DFT results

With G0W0@r2SCAN (with r2SCAN's spin-orbit coupling added), we obtain for Ba3Sc2O5Te (P4/mmm) a calculated E_g^dir (G0W0+SOC) of 3.20 eV and a calculated difference between the direct and fundamental band gaps (G0W0+SOC) of 0.00 eV.
With r²SCAN, we obtain for Pd2PtCd (110) (Cmmm, #65) a surface energy of 1.34 J/m2.
With GW (G0W0@r2SCAN), we obtain for Th2S3-type titanium(III) oxide (Pnma, #62) (start: r²SCAN) a calculated energy band gap of 0.62 eV. In experiments on Ti2O3 (phase not stated), the band gap is 0.2 eV (semiconducting phase below 390 K).
Calculations on B2CS (I-42d) with r²SCAN yield a heat of formation of -0.23 eV atom⁻¹.
Calculations on Sc3Tl (P63/mmc) with r²SCAN yield a largest atomic magnetic moment of 0.48 Bohr magnetons, a J_s of 0.24 T, an absolute value of the spin polarization at E_F of 87 % and an energy change from FM to the most stable non-FM ordering of 15 meV per magnetic atom.
Calculations on zirconium substituting for arsenic in GeAs4Se7 (P-3m1, #164) with r2SCAN+rVV10, against HSE06's band edges yield a deepest defect level measured from the nearest band edge of 0.31 eV, a Zr donor ionization energy of 0.31 eV and an acceptor level position above E_v of 0.43 eV.
With r2SCAN+rVV10, we obtain for K2Zn3Se4 (Ibam, #72) a magnetic moment of 0.00 μB/atom.
Calculations on MnBe2Si (10-11) (R3m, #160) with GGA-PBEsol yield a surface energy of 1.75 J/m2.
Calculations on Ce3GeTe2 (C2/m, #12) with r²SCAN yield a heat of formation of -1.54 eV atom⁻¹.
Calculations on the (001) surface of Cu3Ag (P4/nmm) with r²SCAN yield a H adsorption energy (r2SCAN) of 0.23 eV, a r²SCAN adsorption energy of CH3 of 1.38 eV and a ΔE(H*) − ΔE(CH3*) computed with r2SCAN of -1.16 eV.
With r²SCAN, we obtain for MgGaAlO4 (P4_122, #91) a heat of formation of -2.84 eV atom⁻¹.
Calculations on Mo on Ga's site in Lu3Ga5O12 (Ia-3d) with the study of a defect in HSE06 (with r2SCAN's lattice and size correction) yield a HSE06 donor ionization energy of 1.14 eV and a HSE06 trap depth of the deepest defect level, relative to the nearest band edge of 2.45 eV.
Calculations on CsCu2VSe4 (Ama2) with r²SCAN yield a mean atomic volume of 26.9 A^3/atom.
With r2SCAN, against HSE06's band edges, we obtain for copper substituting for tin in ZrSnO4 (Cmmm, #65) a donor CTL below the CB minimum of 3.30 eV, an acceptor level position above E_v of 0.59 eV and a deepest defect level measured from the nearest band edge of 1.61 eV.
Calculations on Pr2ScSi2 (P4/mbm) with r²SCAN yield a heat of formation of -0.76 eV atom⁻¹.
Calculations on VPt (P4/mmm) with r²SCAN yield a modulus of rigidity (G) of 137 GPa and a Young's modulus of 341 GPa.
With HSEsol, we obtain for Ca8Y7Bi8AlSe32 (Cm) a calculated energy band gap of 1.54 eV.
With the study of a defect (r2SCAN, along one configuration coordinate), we obtain for cobalt substituting for gallium in Ag2Ga2SeS3 (C2, #5) a defect emission linewidth (FWHM) at T = 300 K of 0.20 eV.
With r²SCAN, we obtain for Zr2N (P4_2/mnm, #136) an elongation of the equilibrium morphology of 1.05, a particle flatness (Wulff model) of 1, a fraction of the Wulff shape covered by the predominant {hkl} family of 42.5 %, an average surface energy γ_avg of the Wulff particle of 2.07 J/m2, a formation energy at a particle size of 5 nm of -1.118 eV atom⁻¹ and a degree of sphericity of the equilibrium crystal habit of 0.95.
Calculations on Ga32SiBi16P15 (P-4, #81) (treated as non-magnetic) with r2SCAN+rVV10 yield a heat of formation of -0.18 eV atom⁻¹.
Calculations on BaZrN2 (P4/nmm, #129) with HSE yield a calculated smallest direct band-gap energy E_g,dir of 2.10 eV, a ρ of 5.88 g/cm3 and an energy relative to the most stable decomposition products of -135 meV per atom. As measured, it has a smallest direct gap of 1.99 eV (298 K, diffuse reflectance).
With r²SCAN, we obtain for La9Co2In3 (P-3m1, #164) a modulus of rigidity (G) of 21 GPa and a Young's modulus of 54 GPa.
With r²SCAN, we obtain for Hf6C2N3 (P-31m, #162) a modulus of rigidity (G) of 146 GPa and a Young's modulus of 361 GPa.
Calculations on PaZrCo (332) (P4/mbm, #127) (treated as non-magnetic) with r²SCAN yield a surface energy of 1.76 J/m2.